1. NaTaO2 (P-6m2), (10-11) surface: r2SCAN (remark: may be polar) E<sub>surf</sub> 1.74 J/m^2
2. perovskite HgO<sub>3</sub>Ti (#167): r2SCAN shear modulus μ 87 GPa, Young's modulus of elasticity 229 GPa
3. AcGaO<sub>6</sub>SrTi (#216), gap: own, wavelength: 266, thickness: 500: an independent-particle absorption spectrum (r2SCAN, shifted to PBE0's gap) calculated energy of the absorption threshold above the fundamental gap 0.09 eV, refractive index at 266 nm 2.27, 266 nm birefringence 0.000
4. Nb<sub>3</sub>C<sub>2</sub>H (#71): r2SCAN cell volume per atom 10.9 A^3/atom
5. AcIn<sub>3</sub> (#194): r2SCAN+rVV10 calculated density 8.25 g/cm³, energy relative to the most stable decomposition products -45 meV atom⁻¹, atomization energy per atom 3.50 eV per atom, density of states at the Fermi level 0.30 per eV per atom
6. Sr3GeO (Pnma), (001) surface: r2SCAN+rVV10 (remark: perhaps lowered by a distortion) E<sub>surf</sub> 0.75 J/m^2
7. bixbyite In<sub>2</sub>O<sub>3</sub>: r2SCANh magnetization M 0.00 Bohr magnetons per atom
8. CaScTe2 (R-3m): r2SCAN magnetization M 0.00 Bohr magnetons per atom
9. AlC<sub>4</sub>NSi<sub>4</sub> (#31): r2SCAN calculated density 3.23 g/cm³, atomization energy per atom 6.29 eV per atom
10. OSn (#64): HSE06 calculated bandgap 2.11 eV [measured: OSn (P4/nmm): band gap = 0.7 eV (indirect, optical absorption)]
11. Ag<sub>4</sub>Nb<sub>3</sub>O<sub>10</sub>Sr<sub>2</sub> (#65): r2SCAN+rVV10 calculated density 6.40 g/cm³, energy relative to the most stable decomposition products 79 meV atom⁻¹, atomization energy per atom 5.82 eV per atom, density of states at the Fermi level 0.09 per eV per atom
12. NaCl-type AsSn: r2SCAN+rVV10 shear modulus μ 44 GPa, Young's modulus of elasticity 110 GPa
13. La<sub>3</sub>Se<sub>7</sub>ZnZr (#173): r2SCAN heat of formation -1.89 eV per atom
14. Ag<sub>4</sub>La<sub>2</sub>Te<sub>8</sub>ThTl<sub>2</sub> (#12): r2SCAN shear modulus μ 15 GPa, Young's modulus of elasticity 37 GPa
15. ordered Hf<sub>0.5</sub>Zr<sub>0.5</sub>O<sub>2</sub> (#65): HSE06 calculated minimum direct band gap 5.30 eV, calculated energy gap including spin-orbit interaction 5.30 eV
16. CaLiN (#14), temperature: 300: Boltzmann equation in PET-MAD, on a structure that the potential relaxed and DFT didn't relative coherence contribution to the lattice thermal conductivity at 300 K (BTE, machine-learned potential) 33.10 %, proportion of heat-carrying phonon scattering due to 4-phonon interactions at 300 K (Peierls-Boltzmann equation, machine-learning force field) 10.1 %, mean free path above which phonons carry half of the heat at 300 K (Boltzmann transport, machine-learned potential) 9.5 nm, κ<sub>lat</sub> (a axis, 300 K, MLIP-BTE) 1.68 W m⁻¹ K⁻¹, lattice thermal conductivity κ<sub>b</sub> at 300 K from BTE calculations with an ML potential 2.39 W m⁻¹ K⁻¹, c-axis lattice thermal conductivity at 300 K from the Boltzmann transport equation with a machine-learned potential 2.06 W m⁻¹ K⁻¹
17. Bi<sub>2</sub>MoTe<sub>2</sub> (#166): r2SCAN+rVV10 bulk elastic modulus 39 GPa
18. Ba<sub>2</sub>KO<sub>12</sub>SrTa<sub>2</sub>Ti<sub>2</sub> (#166): G₀W₀@r2SCAN quasiparticle band narrowing at the Fermi energy (G₀W₀ on top of r²SCAN) 8 %, G0W0 occupied bandwidth (r2SCAN starting point) 0.34 eV, G_0W_0(r²SCAN) QP spectral weight Z at the Fermi energy 0.56
19. O<sub>5</sub>Rb<sub>4</sub>Te (#2): r2SCAN magnetization M 0.00 Bohr magnetons per atom
20. Ba<sub>9</sub>La<sub>2</sub>O<sub>36</sub>Ti<sub>12</sub> (#8): r2SCAN cell volume per atom 12.9 A^3/atom
21. YHSe (P-6m2), temperature: 300, grain: 20: Boltzmann equation in PET-MAD, on a structure that the potential relaxed and DFT didn't relative coherence contribution to the lattice thermal conductivity at 300 K (BTE, machine-learned potential) 0.15 %, proportion of heat-carrying phonon scattering due to 4-phonon interactions at 300 K (Peierls-Boltzmann equation, machine-learning force field) 12.5 %, mean free path above which phonons carry half of the heat at 300 K (Boltzmann transport, machine-learned potential) 38.4 nm, κ<sub>lat</sub> (a axis, 300 K, MLIP-BTE) 17.23 W m⁻¹ K⁻¹, lattice thermal conductivity κ<sub>b</sub> at 300 K from BTE calculations with an ML potential 17.23 W m⁻¹ K⁻¹, c-axis lattice thermal conductivity at 300 K from the Boltzmann transport equation with a machine-learned potential 21.25 W m⁻¹ K⁻¹
22. Au3NbTe4 (P-43m): r2SCAN+rVV10 cell volume per atom 29.9 A^3/atom
23. realgar (As4S4) (P21/c), temperature: 600, bands: hse06, doping: 21: r2SCAN's bands fitted to HSE06's (with spin-orbit coupling) signed HSE06+SOC energy gap of the underlying bands (negative = overlap) 2.25 eV
24. CaDy<sub>2</sub>N<sub>6</sub>Ta<sub>2</sub>W (#63), (312)-oriented surface: r2SCAN E<sub>surf</sub> 2.07 J/m^2
25. gamma-MnSe: HSE06 calculated bandgap 3.18 eV [measured: MnSe (P63mc): band gap = 3.5 eV (nanostructure, optical gap)]
26. AgO<sub>6</sub>TaTe (#33): r2SCAN calculated density 7.25 g/cm³, energy relative to the most stable decomposition products -27 meV atom⁻¹, atomization energy per atom 5.05 eV per atom
27. Cu3Zn2Ga (Pmma): r2SCAN RMS Fermi velocity v<sub>F</sub>,rms 11.70 10⁵ m/s, plasma energy along the a direction 8.72 eV, ω<sub>p</sub> (E ∥ b) 7.93 eV, plasma frequency along the c axis 7.74 eV
28. AgReO4 (I41/a): DD-r2SCANH with spin-orbit coupling offset of the lowest direct gap above the band gap computed with DD-r²SCANH 0.15 eV
29. Cr<sub>2</sub>Mn<sub>2</sub>Ni<sub>2</sub>O<sub>9</sub> (#165), temperature: 300: Boltzmann equation in r2SCAN+U mean relative phonon linewidth at 300 K (BTE, r2SCAN+U) 0.69 %, wave-like tunneling fraction of the lattice thermal conductivity at 300 K from the Boltzmann transport equation with r2SCAN+U 2.22 %
30. O<sub>2</sub>TeY<sub>2</sub> (#139): r2SCANh calculated bandgap 1.89 eV
31. BaO<sub>6</sub>W<sub>2</sub> (#12): Boltzmann equation in r2SCAN+U (remark: without scattering by spins) lattice thermal conductivity anisotropy κ<sub>max</sub>/κ<sub>min</sub> at 300 K (r2SCAN+U, BTE) 2.01, r2SCAN+U BTE phonon thermal conductivity κ<sub>ph</sub> in the direction of poorest heat conduction at 300 K 2.17 W m⁻¹ K⁻¹, average lattice thermal conductivity at 300 K from the Boltzmann transport equation with r2SCAN+U 3.54 W m⁻¹ K⁻¹
32. As<sub>2</sub>SeTe<sub>2</sub> (#14): r2SCAN+rVV10 cell volume per atom 29.5 A^3/atom